First-principles data

CaCsClBr2 in Cmcm | PET-MAD-S 1.6 (machine-learned potential) | formation energy -2.44 eV per atom
MnMoWV in P4_2/mmc, uniaxial strain ε = -0.5% along [001] | PBEsol | volume 13.6 Å³ per atom
pseudobrookite TiSc2O5, +2.4% biaxial strain parallel to (001), zero out-of-plane strain | MACE-MPA-0 (machine-learned potential) | energy relative to the unstrained cell 16.88 meV/atom | mean in-plane stress, positive in tension 8.229 GPa
Ag3SO4F in P-43m, biaxially strained by -3.6% in the (001) plane | HSE06 | theoretical band gap 2.46 eV
Ba4TiRu3O12 in R-3m, at 2.5 GPa | MS1 (remark: doubtful: the average over energy may be far from the value at the Fermi level itself, and can even change the other way) | density of states within about 0.4 eV of the Fermi level 0.302 states/eV per atom | spin polarisation near the Fermi level -42.85 %
MgSrSCl2 in P2/m | TASK (remark: doubtful) | mean electron effective mass 0.57 electron masses
HgCuCd2Te4 in Pmm2 | r2SCAN | formation energy -0.31 eV per atom
In3GaBP5 in R3m | r2SCAN | formation energy -0.16 eV per atom
TiIrO4 in Pmmm | BEEF-vdW | density of states within about 0.4 eV of the Fermi level 0.318 states/eV per atom
Ga2Mg2S2Se3 in P-3m1 | optPBE-vdW | formation energy -1.05 eV per atom
Sr3Sb2P in P-62m, [1-100]–[11-20] shear strain: +2.4% | HSE06 | theoretical smallest direct gap 1.389 eV | energy relative to the unstrained cell 1.204 meV/atom | shear stress 0.468 GPa
NiYGe2 in Cmcm, biaxially strained by +3% in the (010) plane | r2SCAN | longest distance from Ge to its first shell of neighbours 2.505 Å | strain normal to the (010) plane -3.150 %
La2Sn2O7 in Fd-3m, -1% uniaxial strain along [001] | revTPSS | volume 14.1 Å³ per atom
Ag2Mn3Ir in Pm, biaxially strained by -3% in the (001) plane | HSE06 (remark: doubtful) | energy relative to the unstrained cell 10.99 meV/atom | mean in-plane stress, positive in tension -2.848 GPa
cubic perovskite ZrBaO3 | r2SCAN | Poisson's ratio (Hill average) 0.244 | longitudinal speed of sound in a polycrystal 6.953 km/s | transverse speed of sound in a polycrystal 4.045 km/s | elastic Debye temperature 543.1 K [measured: Poisson's ratio 0.237 (polycrystal, 96% dense, 298 K), Debye temperature 544 K (from elastic constants, ultrasonic pulse echo)]
In2AlF6 in C2/m | mBEEF (remark: doubtful: the result may have an error that comes from the set-up or the analysis) | reflectance at 589 nm 4.982 % | refractive index at 589 nm 0.646 | extinction coefficient at 589 nm 0.100